Task: estimate the PBE result for antifluorite potassium chloroplatinate [No. 225] (remark: without LO-TO splitting).
Answer: highest zone-center phonon 328 cm⁻¹
Measurements on K2PtCl6 (Fm-3m) find a highest zone-centre phonon of 346 cm⁻¹ (cubic, powder, Raman and INS).

Q: What does Stillinger-Weber (force field) give for ordered Cd₀.₆₂₅Zn₀.₃₇₅S₀.₈₇₅Se₀.₁₂₅ [No. 160] (remark: without LO-TO splitting)?
A: The highest zone-center phonon is 444 cm⁻¹.

Task: estimate the SevenNet-0 (machine-learned potential) result for ordered Zn₀.₅Hg₀.₅S [No. 115] (+1.5% strain along the [100] axis, no transverse cell relaxation) (remark: without LO-TO splitting).
Answer: highest zone-center phonon 269 cm⁻¹

Task: estimate the PET-MAD-S 1.6 (machine-learned potential) result for Si5Ge3 [P-43m] (at 1.5 GPa) (remark: without LO-TO splitting).
Answer: highest zone-center phonon 477 cm⁻¹

Task: estimate the PET-OMAD-S (machine-learned potential) result for ordered In₀.₅Ga₀.₅N [No. 156] ((0001)-plane biaxial strain: +1.5%, cell clamped out of plane) (remark: without LO-TO splitting).
Answer: highest zone-center phonon 614 cm⁻¹

Q: What does r²SCAN give for ZnAl2S4 [Fd-3m] (remark: without LO-TO splitting)?
A: The highest zone-center phonon is 442 cm⁻¹.

Q: What does PBE give for A15 Zr₃Au [No. 223] (remark: without LO-TO splitting)?
A: The highest zone-center phonon is 235 cm⁻¹.

Q: What does MACE-MPA-0 (machine-learned potential) give for PtAu₂CdZn₄ [No. 166] (remark: without LO-TO splitting)?
A: The highest zone-center phonon is 159 cm⁻¹.

Q: What does revPBE give for Ge3C [P-4m2] (remark: without LO-TO splitting)?
A: The highest zone-center phonon is 534 cm⁻¹.

Q: What does PET-MAD-S 1.6+D3(BJ) (machine-learned potential) give for IrPS [No. 31] (remark: without LO-TO splitting)?
A: The highest zone-center phonon is 487 cm⁻¹.

Task: estimate the SevenNet-l3i5 (machine-learned potential) result for ordered Hg₀.₅Mg₀.₅O [No. 160] (remark: without LO-TO splitting).
Answer: highest zone-center phonon 522 cm⁻¹

Task: estimate the LDA result for CdSnSe₂ [No. 156] (in the unit cell of CdZnSe₂) (remark: without LO-TO splitting).
Answer: highest zone-center phonon 260 cm⁻¹

Task: estimate the PET-MAD-S 1.6 (machine-learned potential) result for Ta₃SiGe₄ [No. 215] (remark: without LO-TO splitting).
Answer: highest zone-center phonon 302 cm⁻¹

Q: What does MACE-MPA-0 (machine-learned potential) give for alpha-gallium (-0.8% uniaxial strain parallel to [010]) (remark: without LO-TO splitting)?
A: The highest zone-center phonon is 198 cm⁻¹.
In experiments on unstrained Ga (Cmce), the highest zone-centre phonon is 246 cm⁻¹ (Raman scattering).

Task: estimate the PET-OMAD-S (machine-learned potential) result for CuAu-ordered InGaSb2 [P-4m2] (remark: without LO-TO splitting).
Answer: highest zone-center phonon 199 cm⁻¹

Q: What does PBE give for SrN₂ (strontium diazenide) [No. 139] (remark: without LO-TO splitting)?
A: The highest zone-center phonon is 1536 cm⁻¹.